DFT results

## GeSiCSn [Cm]
PET-MAD-S 1.6 (machine-learned potential) results
volume: 18.3 Å³/atom

## Pr$_{3}$LaCo$_{8}$P$_{8}$ [P4/mmm]
GGA-PBE results
volume: 15.7 Å³/atom

## kesterite Cu$_{2}$ZnGeSe$_{4}$
PET-OMat-S+D3(BJ) (machine-learned potential) results
volume: 21.6 Å³/atom
expt.: Cu2ZnGeSe4 (I-42m): volume = 21.73 Å³/atom (diffraction)

## Ge$_{4}$SiC$_{3}$ [P3m1]
GGA-PBE results
volume: 15.8 Å³/atom

## Cd2SnMgO4 [Pmm2], -0.8% biaxial strain in the (001) plane
GGA-PBE results
volume: 16.3 Å³/atom

## TiInO3 [R3c]
SevenNet-l3i5 (machine-learned potential) results
volume: 12.1 Å³/atom

## K2PdCl4 [P4/mmm], -0.75% biaxial strain in the (001) plane
rev-vdW-DF2 results
volume: 28.4 Å³/atom
expt.: unstrained K2PdCl4 (P4/mmm): volume = 28.77 Å³/atom (diffraction)

## TiSiO$_{4}$ [C2]
revPBE results
volume: 18.0 Å³/atom

## cubic SrSnO3 [Pm-3m]
SevenNet-l3i5 (machine-learned potential) results
volume: 13.9 Å³/atom
expt.: SrSnO3 (Pnma): volume = 13.13 Å³/atom (diffraction)

## ordered Ta$_{0.5}$Nb$_{0.5}$N [P$\bar{6}$m2], 6 GPa
GGA-PBEsol results
volume: 10.5 Å³/atom

## HfNiGeSi [Pmn2$_{1}$]
SevenNet-0 (machine-learned potential) results
remark: doubtful: it relaxed to a cell whose proportions differ from the given one's by over 8%
volume: 15.8 Å³/atom

## ordered AlAs$_{0.5}$Sb$_{0.5}$ [R3m]
PET-OMAD-S (machine-learned potential) results
volume: 25.9 Å³/atom

## Si$_{2}$CN$_{4}$ [Aea2]
GGA-PBE results
volume: 13.5 Å³/atom

## LiCuO2 [P3m1]
MACE-MPA-0 (machine-learned potential) results
volume: 9.9 Å³/atom

## Sn₄SSeTe₂ [P2/m, no. 10]
PET-MAD-S 1.6 (machine-learned potential) results
volume: 29.2 Å³/atom

## WGeSi [C2/m]
r²SCAN results
volume: 14.2 Å³/atom